Computed values

1. Cr₈Co (100) in I4/mmm, 8.4-Å-thick slab: PBEsol (remark: doubtful) net spin moment 0.76 Bohr magnetons per atom
2. Mn2As2O7 in C2/m, (110) surface, 15.7 Å film: HLE17 (remark: not the ground state) net spin moment 0.91 Bohr magnetons per atom
3. LaScMn₆Rh₆P₈ in P6̄m2: OFR2 net spin moment 0.32 Bohr magnetons per atom
4. B2 DyCd: PBEsol net spin moment 2.34 Bohr magnetons per atom
5. NiCu₅ (112̄0) in P3̄m1, 5.0-Å-thick slab: HSE06 net spin moment 0.17 Bohr magnetons per atom
6. KOsOCl₄ in C2/m: r2SCAN+D3(BJ) (remark: doubtful) net spin moment 0.14 Bohr magnetons per atom
7. HfZr₂Co₃ in P3̄m1: PBEsol (remark: doubtful: the cells may be in different spin or electronic states, so their differences needn't come from the stated change) net spin moment 0.01 Bohr magnetons per atom
8. Fe3Pt2Ni in C2/m, (100) surface, 19.2 Å film: r²SCAN net spin moment 1.77 Bohr magnetons per atom
9. Co₂Pt₂NiAl₅ in Amm2: r²SCAN net spin moment 0.23 Bohr magnetons per atom
10. MnRh₅In₄ (110) in P4/mmm, 8.9-Å-thick slab: HSE03 net spin moment 0.49 Bohr magnetons per atom
11. Fe5Ag3PtNi in Pmm2: r²SCAN net spin moment 1.61 Bohr magnetons per atom
12. MnGa12 in Im-3, (001) surface, 11.2 Å film: HSE12s net spin moment 0.26 Bohr magnetons per atom
13. NpS2 in P4/nmm: HISS net spin moment 1.30 Bohr magnetons per atom
14. CoNi3Cu2 in Pmn21, (100) surface, 3.7 Å film: HSE03 net spin moment 0.79 Bohr magnetons per atom
15. SrVO3 in P21/m: HSE06 net spin moment 0.20 Bohr magnetons per atom
16. Co₂NiCu₃ (112̄0) in P3m1, 6.2-Å-thick slab: HSE06 net spin moment 0.79 Bohr magnetons per atom
17. ThCr2Si2-type HoFe₂Si₂ in I4/mmm: r²SCAN (remark: doubtful: it relaxed to a cell whose proportions differ from the given one's by over 8%) net spin moment 1.80 Bohr magnetons per atom
18. RuInI₆ in C2: BEEF-vdW net spin moment 0.12 Bohr magnetons per atom
19. fct iron platinum: PBEsol+SOC net spin moment 1.58 Bohr magnetons per atom [experimental value: net moment 1.7 μB/atom]
20. ScNbCo₂ in P4/mmm: r²SCAN net spin moment 0.53 Bohr magnetons per atom
21. Co2PtNiAl2 in P4mm, (110) surface, 5.9 Å film: r²SCAN net spin moment 0.48 Bohr magnetons per atom
22. Fe₂Pt₂Ni₅, (100) surface slab, roughly 12 angstroms thick, using the ordered phase's crystallographic axes, outermost nickel atoms replaced by cobalt: HSE06 net spin moment 1.50 Bohr magnetons per atom
23. LiMgPdSn-type TiFeCoSn: LDA net spin moment 0.26 Bohr magnetons per atom
24. V₂CoNi₂Si₄ (112̄0) in P3m1, 5.6-Å-thick slab: PBEsol net spin moment 0.14 Bohr magnetons per atom